First-principles data

## tetragonal ZrO2
rev-vdW-DF2 results
volume: 11.4 Å³ per atom
observed: volume 11.16 Å³/atom (diffraction)

## ZnSnBr6 (space group R-3)
PET-OMat-S (machine-learned potential) results
shear modulus (Hill average): 10.85 GPa
Young's modulus (Hill average): 27.76 GPa
elastic constant C11: 30.90 GPa
elastic constant C12: 10.68 GPa
elastic constant C13: 15.70 GPa
elastic constant C33: 50.36 GPa